Computed values

| formula | space group | case | functional | remark | result | experimental value |
|---|---|---|---|---|---|---|
| yttrium hexaboride (YB6) | Pm-3m | - | DFT-r2SCAN | - | atomic volume 10 A^3/atom | - |
| Pt3Sc2Si5 | Cmc21 | (010) facet | DFT-r2SCAN | - | r2SCAN E_ads(CH4, molecular) -0.06 eV | - |
| Mn5Si3-type Zr5Si3 | P63/mcm | - | the RPA on the volume (on r2SCAN's orbitals) | - | V_0 (RPA) 19.07 A^3/atom | volume = 18.71 Å³/atom (diffraction) |
| BiAg40Sb7S32 | Cm | - | r2SCANh | - | formation energy from the elements -0.2 eV atom⁻¹ | - |
| CdAg2SiTeSe3 | Cm | F interstitial defect | the study of a defect (r2SCAN+rVV10, against HSE06's band edges) | - | defect formation energy at mid-gap under the most favorable growth conditions 0.98 eV; interstitial E_f at E_F = E_g/2 (elemental chemical potential) -3.02 eV | - |
| ordered Cd0.8Zn0.2Te | I-4 | (210) facet | r2SCAN+rVV10 | - | surface energy 0.4 J m⁻² | - |
| Co5Ba5O14 | P-3m1 | - | r2SCAN+rVV10 | the magnetic order is undecided | net magnetic moment μ 0.5 μ_B/atom | - |
| Ti4ZnN3 | P63/mmc | - | DFT (LDA) | - | formation energy from the elements -1.7 eV atom⁻¹ | - |
| Sc4Si2N | I4/mmm | - | DFT-r2SCAN | - | crystallographic density D_x 3.29 g/cc; signed distance to the hull of all other phases (positive above) 94 meV/atom; cohesive energy 5.43 eV atom⁻¹; density of states at the Fermi energy 0.73 per eV per atom | - |
| InRhSc2 | P4/mmm | (103) facet | DFT-r2SCAN | - | surface energy 1.2 J m⁻² | - |
| MgAu2S4O16 | Fdd2 | - | DFT-HSE06 | - | formation energy from the elements -1.2 eV atom⁻¹ | - |
| Cd(HF2)2 | Fddd | - | G0W0@r2SCAN | - | calculated G₀W₀ gap 9.30 eV | - |
| Al2Mg2S5 | P-3m1 | - | DFT-r2SCAN | - | ionisation energy of a hydrogen-like donor 147.7 meV; donor Bohr radius 5.9 angstrom; ε_static (point-charge screening) 8.2 | - |
| Co3GaPb2 | P6/mmm | - | DFT-r2SCAN | - | atomic volume 18 A^3/atom | - |
| Ni7Co5 | P4/mmm | neutral Ni monovacancy | DFT-r2SCAN | - | change in total cell magnetization due to one vacancy -0.33 μ_B | - |
| Al2Zn3Ag4 | P-1 | Cl interstitial defect | DFT-r2SCAN | - | relaxation volume Ω_rel of an interstitial chlorine atom 34.2 Å3; Δμ_tot of the cell upon incorporation of a single Cl atom 0.00 μ_B | - |
| Ni3Bi2S2 | I213 | (100) surface, no spin | r2SCAN+rVV10 | - | surface energy 0.8 J m⁻² | - |
| Co7Fe3 | C2/m | dilute limit of Rh doping | DFT-r2SCAN | - | rhodium heat of solution -0.04 eV; solution enthalpy ΔH_sol of Rh at the solid solubility limit 0.03 eV; volume change per Rh solute atom 3.1 Å3 | - |
| InPtPd6 | C2/m | (112) facet | DFT-r2SCAN | - | E_vac − E_F 5.1 eV | - |
| CrB-type strontium monogermanide | Cmcm | - | r2SCAN+rVV10 | - | shear modulus G 32 GPa; E 77 GPa | - |
| V3W2O12 | Pbcn | - | DFT-r2SCAN | - | compression modulus 90 GPa | - |
| BaSiTeO6 | P312 | - | G0W0@r2SCAN | - | calculated G₀W₀ gap 6.51 eV | - |
| CdKAsO4 | Pnma | - | DFT-r2SCAN | - | formation energy from the elements -1.6 eV atom⁻¹ | - |
| In2Se2S | Cc | - | DFT-r2SCAN | - | shear modulus G 13 GPa; E 34 GPa | - |
| Au2Pd3La3 | P-62m | - | DFT-r2SCAN | - | crystallographic density D_x 9.94 g/cc; signed distance to the hull of all other phases (positive above) -23 meV/atom; cohesive energy 4.78 eV atom⁻¹; density of states at the Fermi energy 0.36 per eV per atom | - |
| Hf2YB6 | P6/mmm | - | DFT-r2SCAN | - | shear modulus G 221 GPa; E 498 GPa | - |
| Ti4N3 | C2/m | (31-1) facet, slab: large | the study of adsorption in BEEF-vdW (on RPBE's structures) | - | BEEF-vdW ensemble uncertainty in the O adsorption energy 0.47 eV | - |
| AlYSe3 | Pm | - | r2SCAN+rVV10 | - | compression modulus 33 GPa | - |
| Li4OBr2 | I4/mmm | - | DFT-r2SCAN | - | net magnetic moment μ 0.0 μ_B/atom | - |
| CuAsTe | Pnma | (011) facet | r2SCAN+rVV10 | - | E_vac − E_F 5.0 eV | - |
| CoFe3 | P4/mmm | - | DFT-r2SCAN | - | net magnetic moment μ 2.4 μ_B/atom | Fe0.75Co0.25 (alloy, Im-3m): saturation moment per atom = 2.45 μB (magnetization) |
| CuMg16C24 | C2 | spin polarisation off | DFT-r2SCAN | - | atomic volume 11 A^3/atom | - |